| Compound | Space group | Case | expt. | Method | Volume [Å³ per atom] |
|---|---|---|---|---|---|
| K₂WO₄ | Fd-3m | - | K2WO4 (C2/m): volume = 18.36 Å³/atom (diffraction) | PET-OMat-S (machine-learned potential) | 18.7 |
| MnCo7 | P4/mmm | -2% biaxial strain in the (110) plane | - | PBE | 11.0 |
| ordered BeCdSe₀.₅Te₁.₅ | C2 | - | - | PBEsol | 25.8 |
| IrCuAs2I2 | P21/c | at 8 GPa | - | PBE+D3(BJ) | 19.7 |
| ordered Sn₀.₁₂₅Ge₀.₈₇₅ | Cm | (001) plane strained biaxially by -2% | - | CHGNet 0.3.0 (machine-learned potential) | 25.1 |
| anatase-type ZrO₂ | I4₁/amd | - | ZrO2 (P21/c): volume = 11.88 Å³/atom (diffraction) | RPBE | 14.7 |
| ordered W₀.₇₅Mo₀.₂₅Se₀.₇₅Te₁.₂₅ | Pm | [010] axis strained uniaxially by -0.8% | - | r2SCAN+D3(BJ) | 24.1 |
| MoSiC2 | P3m1 | - | - | PBEsol | 11.4 |
| Al₂GaP₃ | Cm | - | - | PET-OMat-S (machine-learned potential) | 20.9 |
| Sr₂ZrNbO₆ | I4/m | (100) plane strained biaxially by +1.2% | - | LDA | 13.2 |
| sphalerite (ZnS) | - | - | volume = 19.84 Å³/atom (diffraction) | PET-MAD-S 1.6+D3(BJ) (machine-learned potential) | 19.3 |
| AlNbO₄ | Pbcn | (001) plane strained biaxially by -2.4% | - | SevenNet-0 (machine-learned potential) | 10.1 |
| EuSmCo5Zn2 | R-3m | - | - | PBE+U | 15.7 |
| TiGeO4 | Cmmm | - | - | PET-OMAD-S (machine-learned potential) | 9.9 |
| SnGeSi4 | C2221 | - | - | GFN1-xTB (tight binding) | 23.7 |
| ordered SrHf₀.₅Zr₀.₅O₃ | Fm-3m | pressurized to 3 GPa | - | MACE-MPA-0 (machine-learned potential) | 14.2 |
| ordered SrZr₀.₅Ti₀.₅O₃ | I4/m | [001] axis strained uniaxially by +1% | - | rigid-ion Morse (force field) | 13.1 |
| Mn2OS | P-6m2 | at 10 GPa | - | PBE | 10.6 |
| ordered Ge₂.₅Si₀.₅C | R3m | (0001) plane strained biaxially by +1% | - | AM05 | 17.3 |
| K₄Ni₃ZnF₁₂ | Im-3m | - | - | PBE+U | 13.6 |
| ordered W₀.₇₅Mo₀.₂₅O₃ | I4mm | (001) plane strained biaxially by +1.2% | - | PBEsol | 14.1 |
| RuCo₃Si₈ | R-3m | pressurized to 5 GPa | - | PET-OMAD-S (machine-learned potential) | 12.7 |
| Ag | Fm-3m | - | volume = 17.06 Å³/atom (diffraction) | PBEsol | 16.6 |
| Co₅Pd | Amm2 | - | - | PET-OMat-S (machine-learned potential) | 11.7 |